{"compound": "alpha-GeTe", "method": "r2SCAN+rVV10", "largest principal effective mass of holes [m_e]": 0.22, "VB1–VB2 splitting at the VBM [eV]": 1.61, "smallest vertical gap to the next band up among states near the conduction band edge [eV]": 0.23, "smallest energy separation to the next band among states near the valence band maximum [eV]": 1.47, "larger of the average electron and hole effective masses [m_e]": 0.18, "experiment": "hole mass = 0.3 m_e (2e+20 carriers per cm³, density-of-states)"}
{"compound": "YCuTe2", "space_group": "P3m1", "method": "r2SCAN+rVV10", "largest principal effective mass of holes [m_e]": 0.60, "VB1–VB2 splitting at the VBM [eV]": 0.02, "smallest vertical gap to the next band up among states near the conduction band edge [eV]": 1.68, "smallest energy separation to the next band among states near the valence band maximum [eV]": 0.00, "n-type N_v*K*": 4.8}
{"compound": "TlBiS2", "space_group": "P63/mmc", "method": "DFT-r2SCAN", "largest principal effective mass of holes [m_e]": 0.33, "hole DOS mass [m_e]": 0.24, "VB1–VB2 splitting at the VBM [eV]": 0.82, "smallest energy separation to the next band among states near the valence band maximum [eV]": 0.62, "m*_max (electrons and holes, all directions) [m_e]": 0.33}
{"compound": "AgLuSe2", "space_group": "P212121", "method": "DFT-r2SCAN", "largest principal effective mass of holes [m_e]": 0.97, "VB1–VB2 splitting at the VBM [eV]": 0.35, "smallest vertical gap to the next band up among states near the conduction band edge [eV]": 0.00, "smallest energy separation to the next band among states near the valence band maximum [eV]": 0.26}
{"compound": "Tl3TaS4", "space_group": "I-43m", "method": "DFT-r2SCAN", "largest principal effective mass of holes [m_e]": 1.19, "VB1–VB2 splitting at the VBM [eV]": 0.37, "smallest vertical gap to the next band up among states near the conduction band edge [eV]": 0.00, "smallest energy separation to the next band among states near the valence band maximum [eV]": 0.14}
{"compound": "Ge7Si5", "space_group": "P31m", "method": "r2SCAN+rVV10", "largest principal effective mass of holes [m_e]": 0.52, "VB1–VB2 splitting at the VBM [eV]": 0.00, "smallest vertical gap to the next band up among states near the conduction band edge [eV]": 0.29, "smallest energy separation to the next band among states near the valence band maximum [eV]": 0.00, "n-type N_v*K*": 2.0}
{"compound": "cubic CdO2", "space_group": "Pa-3", "method": "DFT-r2SCAN", "largest principal effective mass of holes [m_e]": 1.24, "VB1–VB2 splitting at the VBM [eV]": 0.00, "smallest vertical gap to the next band up among states near the conduction band edge [eV]": 1.11, "smallest energy separation to the next band among states near the valence band maximum [eV]": 0.00, "energy of the lowest opposite-spin conduction state above the conduction band minimum [eV]": 0.00, "magnitude of the exchange splitting of the valence band edge [eV]": 0.00}
{"compound": "AcBiOS2", "space_group": "C2/m", "method": "DFT-r2SCAN", "largest principal effective mass of holes [m_e]": 32.59, "VB1–VB2 splitting at the VBM [eV]": 0.02, "smallest vertical gap to the next band up among states near the conduction band edge [eV]": 0.06, "smallest energy separation to the next band among states near the valence band maximum [eV]": 0.01, "r2SCAN-calculated average conduction-band effective mass parallel to the layers [m_e]": 0.29}
{"compound": "CrSeI", "space_group": "Pmmn", "method": "r2SCAN+rVV10", "largest principal effective mass of holes [m_e]": 3.13, "VB1–VB2 splitting at the VBM [eV]": 0.09, "smallest vertical gap to the next band up among states near the conduction band edge [eV]": 0.00, "smallest energy separation to the next band among states near the valence band maximum [eV]": 0.00}
{"compound": "4H-SnSe2", "method": "r2SCAN+rVV10", "largest principal effective mass of holes [m_e]": 1.61, "VB1–VB2 splitting at the VBM [eV]": 0.44, "smallest vertical gap to the next band up among states near the conduction band edge [eV]": 0.40, "smallest energy separation to the next band among states near the valence band maximum [eV]": 0.00, "complexity factor N_v*K* for holes": 9.3}
{"compound": "BiSI", "space_group": "P3m1", "method": "r2SCAN+rVV10", "largest principal effective mass of holes [m_e]": 1.59, "VB1–VB2 splitting at the VBM [eV]": 0.52, "smallest vertical gap to the next band up among states near the conduction band edge [eV]": 0.68, "smallest energy separation to the next band among states near the valence band maximum [eV]": 0.35, "electron effective mass averaged in the layer plane [m_e]": 1.25}
{"compound": "Cu2SiSeS2", "space_group": "Imm2", "method": "DFT-r2SCAN", "largest principal effective mass of holes [m_e]": 14.007, "VB1–VB2 splitting at the VBM [eV]": 0.92, "larger of the average electron and hole effective masses [m_e]": 0.85}
{"compound": "KLaO2", "space_group": "R-3m", "method": "DFT-r2SCAN", "largest principal effective mass of holes [m_e]": 8.85, "VB1–VB2 splitting at the VBM [eV]": 0.02, "smallest vertical gap to the next band up among states near the conduction band edge [eV]": 1.41, "smallest energy separation to the next band among states near the valence band maximum [eV]": 0.00}
{"compound": "GeNCl", "space_group": "Pca21", "method": "DFT-r2SCAN", "largest principal effective mass of holes [m_e]": 12.61, "VB1–VB2 splitting at the VBM [eV]": 0.22, "smallest vertical gap to the next band up among states near the conduction band edge [eV]": 1.41, "smallest energy separation to the next band among states near the valence band maximum [eV]": 0.02, "r2SCAN-calculated average conduction-band effective mass parallel to the layers [m_e]": 0.38}
{"compound": "defect chalcopyrite HgGa2Se4", "space_group": "I-4", "method": "r2SCAN+rVV10", "largest principal effective mass of holes [m_e]": 0.73, "VB1–VB2 splitting at the VBM [eV]": 0.00, "smallest vertical gap to the next band up among states near the conduction band edge [eV]": 1.53, "smallest energy separation to the next band among states near the valence band maximum [eV]": 0.00, "energy of the lowest opposite-spin conduction state above the conduction band minimum [eV]": 0.00, "magnitude of the exchange splitting of the valence band edge [eV]": 0.00}
{"compound": "beta-Li2TiO3", "space_group": "C2/c", "method": "r2SCAN+rVV10", "largest principal effective mass of holes [m_e]": 3.08, "VB1–VB2 splitting at the VBM [eV]": 0.20, "smallest vertical gap to the next band up among states near the conduction band edge [eV]": 0.09, "smallest energy separation to the next band among states near the valence band maximum [eV]": 0.00, "energy of the lowest opposite-spin conduction state above the conduction band minimum [eV]": 0.00, "magnitude of the exchange splitting of the valence band edge [eV]": 0.00}
{"compound": "HgSn(BO3)2", "space_group": "R-3", "method": "DFT-r2SCAN", "largest principal effective mass of holes [m_e]": 4.26, "VB1–VB2 splitting at the VBM [eV]": 0.66, "smallest direct gap between the first and second conduction bands near the band edge [eV]": 3.31, "smallest energy separation to the next band among states near the valence band maximum [eV]": 0.27}
{"compound": "InS", "space_group": "Pnnm", "method": "DFT-PBE", "largest principal effective mass of holes [m_e]": 1.44, "hole DOS mass [m_e]": 1.34, "VB1–VB2 splitting at the VBM [eV]": 0.82, "smallest energy separation to the next band among states near the valence band maximum [eV]": 0.44, "larger of the average electron and hole effective masses [m_e]": 0.75}
{"compound": "TlYS2", "space_group": "R-3m", "method": "r2SCAN+rVV10", "largest principal effective mass of holes [m_e]": 0.60, "VB1–VB2 splitting at the VBM [eV]": 1.15, "smallest vertical gap to the next band up among states near the conduction band edge [eV]": 0.11, "smallest energy separation to the next band among states near the valence band maximum [eV]": 1.06}
{"compound": "ThMg2Ge2", "space_group": "P-3m1", "method": "r2SCAN+rVV10", "largest principal effective mass of holes [m_e]": 0.51, "VB1–VB2 splitting at the VBM [eV]": 0.00, "smallest vertical gap to the next band up among states near the conduction band edge [eV]": 1.02, "smallest energy separation to the next band among states near the valence band maximum [eV]": 0.00, "larger of the average electron and hole effective masses [m_e]": 0.45, "contrast between the preferred directions of electrons and holes": 1.0}
{"compound": "Ca3SbN", "space_group": "P63/mmc", "method": "DFT-r2SCAN", "largest principal effective mass of holes [m_e]": 0.43, "VB1–VB2 splitting at the VBM [eV]": 0.10, "smallest vertical gap to the next band up among states near the conduction band edge [eV]": 0.00, "smallest energy separation to the next band among states near the valence band maximum [eV]": 0.05, "energy of the lowest opposite-spin conduction state above the conduction band minimum [eV]": 0.00, "magnitude of the exchange splitting of the valence band edge [eV]": 0.00}
{"compound": "CsSb2Br7", "space_group": "I4/mmm", "method": "r2SCAN+rVV10", "remark": "or more", "largest principal effective mass of holes [m_e]": 50}
{"compound": "NaCrSnS4", "space_group": "Pm", "method": "DFT-r2SCAN", "largest principal effective mass of holes [m_e]": 31.26, "VB1–VB2 splitting at the VBM [eV]": 0.20, "smallest vertical gap to the next band up among states near the conduction band edge [eV]": 0.85, "smallest energy separation to the next band among states near the valence band maximum [eV]": 0.09}
{"compound": "YOI", "space_group": "P4/nmm", "method": "DFT-r2SCAN", "largest principal effective mass of holes [m_e]": 2.63, "VB1–VB2 splitting at the VBM [eV]": 0.34, "smallest vertical gap to the next band up among states near the conduction band edge [eV]": 0.00, "smallest energy separation to the next band among states near the valence band maximum [eV]": 0.00, "average effective mass of the heavier carrier (r2SCAN) [m_e]": 1.70, "average effective mass m* of the heavier carrier relative to that of the lighter carrier, calculated with r²SCAN": 2.41}
{"compound": "Pb2WO5", "space_group": "C2/c", "method": "DFT-r2SCAN", "largest principal effective mass of holes [m_e]": 2.34, "VB1–VB2 splitting at the VBM [eV]": 0.23, "smallest vertical gap to the next band up among states near the conduction band edge [eV]": 0.12, "smallest energy separation to the next band among states near the valence band maximum [eV]": 0.00}
{"compound": "CuAuI2", "space_group": "C2/m", "method": "r2SCAN+rVV10", "largest principal effective mass of holes [m_e]": 1.05, "VB1–VB2 splitting at the VBM [eV]": 0.49, "smallest vertical gap to the next band up among states near the conduction band edge [eV]": 0.48, "smallest energy separation to the next band among states near the valence band maximum [eV]": 0.43, "m*_max (electrons and holes, all directions) [m_e]": 1.54, "larger of the electron and hole density-of-states effective masses [m_e]": 1.23}
{"compound": "LiBaSb", "space_group": "P63/mmc", "method": "r2SCAN+rVV10", "largest principal effective mass of holes [m_e]": 0.49, "VB1–VB2 splitting at the VBM [eV]": 0.02, "smallest vertical gap to the next band up among states near the conduction band edge [eV]": 0.37, "smallest energy separation to the next band among states near the valence band maximum [eV]": 0.00, "energy of the lowest opposite-spin conduction state above the conduction band minimum [eV]": 0.00, "magnitude of the exchange splitting of the valence band edge [eV]": 0.00}
{"compound": "Li4SrN2", "space_group": "I41/amd", "method": "r2SCAN+rVV10", "remark": "or more", "largest principal effective mass of holes [m_e]": 50}
{"compound": "Ag2BiI5", "space_group": "I4/m", "method": "r2SCAN+rVV10", "largest principal effective mass of holes [m_e]": 1.22, "VB1–VB2 splitting at the VBM [eV]": 0.43, "smallest vertical gap to the next band up among states near the conduction band edge [eV]": 1.42, "smallest energy separation to the next band among states near the valence band maximum [eV]": 0.24}
{"compound": "GaSe", "space_group": "P-6m2", "method": "DFT-r2SCAN", "largest principal effective mass of holes [m_e]": 1.37, "VB1–VB2 splitting at the VBM [eV]": 1.30, "smallest vertical gap to the next band up among states near the conduction band edge [eV]": 0.80, "smallest energy separation to the next band among states near the valence band maximum [eV]": 1.11, "r2SCAN-calculated average conduction-band effective mass parallel to the layers [m_e]": 0.14, "experiment": "hole mass = 1.1 m_e (epsilon (AB stacking), in the basal plane, 85 K, ARPES)"}
{"compound": "Tl2MgS2", "space_group": "P-3m1", "method": "DFT-r2SCAN", "largest principal effective mass of holes [m_e]": 2.06, "VB1–VB2 splitting at the VBM [eV]": 0.84, "smallest vertical gap to the next band up among states near the conduction band edge [eV]": 1.28, "smallest energy separation to the next band among states near the valence band maximum [eV]": 0.74, "energy of the lowest opposite-spin conduction state above the conduction band minimum [eV]": 0.00, "magnitude of the exchange splitting of the valence band edge [eV]": 0.00}
{"compound": "Ag3P16I3", "space_group": "Pmn21", "method": "DFT-r2SCAN", "largest principal effective mass of holes [m_e]": 22.83, "VB1–VB2 splitting at the VBM [eV]": 0.63, "smallest vertical gap to the next band up among states near the conduction band edge [eV]": 0.25, "smallest energy separation to the next band among states near the valence band maximum [eV]": 0.05, "energy of the lowest opposite-spin conduction state above the conduction band minimum [eV]": 0.00, "magnitude of the exchange splitting of the valence band edge [eV]": 0.00}